{"compound": "V₃Mn₃B₂C", "space_group": "#189", "method": "GGA-PBE", "ρ_calc [g/cm3]": 6.89, "cohesive energy E_c [eV atom⁻¹]": 5.89, "DOS at E_F [per eV per atom]": 0.28}
{"compound": "Ba₄Fe₅O₁₁", "space_group": "#1", "method": "r²SCAN+U", "net magnetization [μB per atom]": 0.00}
{"compound": "cristobalite-type phosphoryl nitride", "space_group": "#24", "method": "AFQMC on cohesion (against r²SCAN)", "AFQMC correction to the cohesive energy [eV atom⁻¹]": -0.02}
{"compound": "Be₂SiON₂", "space_group": "#186", "method": "r²SCAN", "formation energy from the elements [eV atom⁻¹]": -1.90}
{"compound": "magnesium aluminium hydride (MgAl₂H₈)", "space_group": "#164", "method": "vdW-DF-cx", "formation energy from the elements [eV atom⁻¹]": -0.03, "experimental value": "formation enthalpy = -70.6 kJ/mol (at 298.15 K)"}
{"compound": "CsLa₂Br₄Cl", "space_group": "#140", "method": "HSE", "computed E_gap [eV]": 0.79}
{"compound": "YbBrF", "space_group": "#129", "method": "HSE", "computed E_gap [eV]": 3.10}
{"compound": "K3YbV2O8", "space_group": "P-3m1", "method": "r²SCAN", "ρ_calc [g/cm3]": 3.85, "formation energy with respect to competing phases [meV per atom]": -40, "cohesive energy E_c [eV atom⁻¹]": 5.34}